Computed values

## Cu1 Ge1 O3 (R-3)
r2SCAN+U results
V/N: 17 Å³ per atom
experiment: Cu1 Ge1 O3 (Pmma): volume = 11.98 Å³/atom (diffraction)

## Al1 Cd1 Li2 (F-43m)
r2SCAN meta-GGA results
V/N: 17 Å³ per atom

## Hg1 S4 Tl2 (I-42d)
r2SCAN+rVV10 results
V/N: 27 Å³ per atom

## In3 O4 (R-3m)
r2SCAN+rVV10 results
V/N: 14 Å³ per atom

## Hf2 Nb5 Te2 (I4/mmm)
r2SCAN+rVV10 results
V/N: 21 Å³ per atom

## Cs1 Ge1 Lu1 O4 (Pna2_1)
r2SCANh results
V/N: 21 Å³ per atom

## AgZnPSe4 (I-4)
r2SCAN+rVV10 results
V/N: 23 Å³ per atom

## In2 O7 Si2 (P2_1/c)
r2SCANh results
V/N: 12 Å³ per atom
experiment: In2 O7 Si2 (C2/m): volume = 11.89 Å³/atom (300 K, diffraction)